{"compound": "intermetallic Cu₄Ag₃In₃Sn₂", "space_group": "R3m", "system": "in the Au₄Ag₃In₃Sn₂ lattice", "method": "DFT (PBEsol)", "density of states within about 0.4 eV of the Fermi level [states/eV per atom]": 0.375}
{"compound": "hexagonal Mn5Ge3", "space_group": "P63/mcm", "system": "+1.2% biaxial strain in the (0001) plane", "method": "DFT (PBEsol)", "density of states within about 0.4 eV of the Fermi level [states/eV per atom]": 0.797, "spin polarisation near the Fermi level [%]": -5.05, "largest spin moment on one atom [μB]": 2.892, "energy relative to the unstrained cell [meV/atom]": 4.080, "mean in-plane stress, positive in tension [GPa]": 4.424, "expt.": "unstrained Mn5Ge3 (hexagonal Mn5Si3-type (D8_8), P63/mcm): ordered moment 2.35 μB (powder, for Mn, 50 K, vibrating sample magnetometry)"}
{"compound": "tantalum platinum selenide (TaPtSe₄)", "space_group": "P2/m", "method": "rev-vdW-DF2", "remark": "doubtful: the cell's symmetry or starting geometry may have kept it from a lower structure", "density of states within about 0.4 eV of the Fermi level [states/eV per atom]": 0.509, "energy relative to the P-3m1 order with 0% unlike pairs [meV/atom]": 85.12}
{"compound": "PtSbS", "space_group": "P213", "method": "DFT (PBEsol)", "density of states within about 0.4 eV of the Fermi level [states/eV per atom]": 0.423}
{"compound": "strontium scandium zirconium oxide (Sr₃Sc₂ZrO₉)", "space_group": "P3̄m1", "method": "DFT (PBEsol)", "density of states within about 0.4 eV of the Fermi level [states/eV per atom]": 0.729}
{"compound": "intermetallic SrLa₃Mg₄", "space_group": "I4/mmm", "method": "vdW-DF-cx", "density of states within about 0.4 eV of the Fermi level [states/eV per atom]": 1.022}
{"compound": "Hg₃ZnMg₂Sr₂Si₄", "space_group": "Pm", "method": "DFT (PBEsol)", "density of states within about 0.4 eV of the Fermi level [states/eV per atom]": 0.202, "energy relative to the Cm order with 39% unlike pairs [meV/atom]": -0.228}
{"compound": "molybdenum germanide (Mo₅Ge₃)", "space_group": "I4/mcm", "system": "[110] axis strained by -2.25%, remaining dimensions unchanged", "method": "HSE06 hybrid DFT", "density of states within about 0.4 eV of the Fermi level [states/eV per atom]": 0.491}
{"compound": "intermetallic TiW", "space_group": "P4₂/mmc", "method": "r2SCAN meta-GGA", "density of states within about 0.4 eV of the Fermi level [states/eV per atom]": 1.247, "energy relative to the Fd-3m order [meV/atom]": 7.683}
{"compound": "Sn4Si7C", "space_group": "Pm", "system": "+2% biaxial strain in the (010) plane, other dimensions held", "method": "r2SCAN meta-GGA", "density of states within about 0.4 eV of the Fermi level [states/eV per atom]": 0.123, "energy relative to the unstrained cell [meV/atom]": 9.757, "mean in-plane stress, positive in tension [GPa]": 3.447}
{"compound": "SnReTeS₂Se", "space_group": "Cm", "method": "HSE06 hybrid DFT", "density of states within about 0.4 eV of the Fermi level [states/eV per atom]": 0.278}
{"compound": "nickel vanadium oxide (NiVO₄)", "space_group": "C2/m", "method": "AM05", "density of states within about 0.4 eV of the Fermi level [states/eV per atom]": 0.368, "spin polarisation near the Fermi level [%]": 26.74, "largest spin moment on one atom [μB]": 0.469}
{"compound": "Pb3TaZr2O9", "space_group": "P-3m1", "method": "DFT (PBEsol)", "density of states within about 0.4 eV of the Fermi level [states/eV per atom]": 0.311}
{"compound": "intermetallic Ir₃CuAl₄", "space_group": "I4/mmm", "system": "I4/mmm atomic arrangement with 50% mixed pairs", "method": "HSEsol", "density of states within about 0.4 eV of the Fermi level [states/eV per atom]": 0.198}
{"compound": "intermetallic NbWFe₂Co₈", "space_group": "P4̄m2", "method": "DFT (PBEsol)", "density of states within about 0.4 eV of the Fermi level [states/eV per atom]": 1.298, "spin polarisation near the Fermi level [%]": -50.12, "largest spin moment on one atom [μB]": 2.617}
{"compound": "intermetallic IrCoCu₂Al₆", "space_group": "P3m1", "method": "HSEsol", "density of states within about 0.4 eV of the Fermi level [states/eV per atom]": 0.205}
{"compound": "intermetallic Ti₄Ru₂NiAl₉", "space_group": "P4mm", "system": "[001] axis strained by +3%, remaining dimensions unchanged", "method": "r2SCAN meta-GGA", "density of states within about 0.4 eV of the Fermi level [states/eV per atom]": 0.654, "energy relative to the unstrained cell [meV/atom]": 7.636, "uniaxial stress, positive in tension [GPa]": 5.556}
{"compound": "GeSi₁₀C₅", "space_group": "P3m1", "system": "under 12 GPa", "method": "vdW-DF3-opt2", "density of states within about 0.4 eV of the Fermi level [states/eV per atom]": 0.256}
{"compound": "TiSe2", "space_group": "Pa-3", "method": "HSE06+D3(BJ)", "density of states within about 0.4 eV of the Fermi level [states/eV per atom]": 0.410}
{"compound": "ordered Hf₁.₅Zr₀.₅C", "space_group": "R3̄m", "method": "DFT (PBEsol)", "density of states within about 0.4 eV of the Fermi level [states/eV per atom]": 0.528}
{"compound": "intermetallic FeAu₂In", "space_group": "Pmmm", "system": "[100] axis strained by +3%, remaining dimensions unchanged", "method": "DFT (PBEsol)", "density of states within about 0.4 eV of the Fermi level [states/eV per atom]": 0.750, "largest spin moment on one atom [μB]": 2.732, "energy relative to the unstrained cell [meV/atom]": 8.042, "uniaxial stress, positive in tension [GPa]": 4.957}
{"compound": "yttrium niobium selenide (YNbSe₄)", "space_group": "C2/c", "method": "DFT (PBEsol)", "density of states within about 0.4 eV of the Fermi level [states/eV per atom]": 0.181}
{"compound": "lanthanum nickel antimonide (La₂NiSb)", "space_group": "Pnma", "method": "HSEsol", "density of states within about 0.4 eV of the Fermi level [states/eV per atom]": 0.593}
{"compound": "Bi₃In₃Se₇S", "space_group": "R3m", "system": "ε_biax = +1.5% in the (112̄0) plane", "method": "DFT (PBEsol)", "density of states within about 0.4 eV of the Fermi level [states/eV per atom]": 0.251, "energy relative to the unstrained cell [meV/atom]": 1.833, "mean in-plane stress, positive in tension [GPa]": 0.703}
{"compound": "intermetallic Cr₂Ru₃Rh₃Hg₄", "space_group": "Pmmm", "system": "in the Cr₂Ru₃Rh₃Zn₄ lattice", "method": "DFT (PBEsol)", "density of states within about 0.4 eV of the Fermi level [states/eV per atom]": 0.964, "spin polarisation near the Fermi level [%]": 30.57, "largest spin moment on one atom [μB]": 1.276}
{"compound": "TiTa2SnS8", "space_group": "P2/m", "system": "on the lattice of TiTa2VS8", "method": "r2SCAN+D3(BJ)", "density of states within about 0.4 eV of the Fermi level [states/eV per atom]": 0.368, "shear modulus (Hill average) [GPa]": 34.54, "Young's modulus (Hill average) [GPa]": 86.92, "Poisson's ratio (Hill average)": 0.258}
{"compound": "intermetallic TiFe₂In", "space_group": "P4/mmm", "system": "moments alternating up-down-up-down", "method": "AM05", "density of states within about 0.4 eV of the Fermi level [states/eV per atom]": 1.114, "largest spin moment on one atom [μB]": 0.563}
{"compound": "IrCo6Pt5", "space_group": "Cmmm", "method": "HSE12", "density of states within about 0.4 eV of the Fermi level [states/eV per atom]": 0.318, "spin polarisation near the Fermi level [%]": -31.35, "largest spin moment on one atom [μB]": 2.554}
{"compound": "C₂H₆Te₆", "space_group": "P2₁/c", "method": "DFT-LDA", "density of states within about 0.4 eV of the Fermi level [states/eV per atom]": 0.226}
{"compound": "Fe₂Ca₃O₅I₂", "space_group": "I4/mmm", "method": "mBEEF", "density of states within about 0.4 eV of the Fermi level [states/eV per atom]": 0.188, "spin polarisation near the Fermi level [%]": -58.94, "largest spin moment on one atom [μB]": 3.979}
{"compound": "intermetallic Co₇Ni₅", "space_group": "Pmm2", "system": "+2% axial strain in the [001] direction", "method": "HSE06 hybrid DFT", "remark": "doubtful: the cell isn't fully relaxed", "density of states within about 0.4 eV of the Fermi level [states/eV per atom]": 0.324, "spin polarisation near the Fermi level [%]": -31.32, "largest spin moment on one atom [μB]": 2.261, "energy relative to the unstrained cell [meV/atom]": -22.99, "uniaxial stress, positive in tension [GPa]": 0.174}
{"compound": "CuPTe₃", "space_group": "P4₂/mnm", "system": "ε_biax = -2.25% in the (001) plane", "method": "r2SCAN meta-GGA", "density of states within about 0.4 eV of the Fermi level [states/eV per atom]": 0.424, "energy relative to the unstrained cell [meV/atom]": 6.615, "mean in-plane stress, positive in tension [GPa]": -1.673}